When rhombohedral Cu1 Pd1 in R-3m is calculated with LDA, the computed band-gap energy is 0.00 eV. Experiment gives Cu1 Pd1 (Pm-3m) a band gap of 0 eV (metallic, no gap).
When MgHgS2 in P-4m2 is calculated with GW (G0W0 from r²SCAN), the computed band-gap energy is 2.31 eV.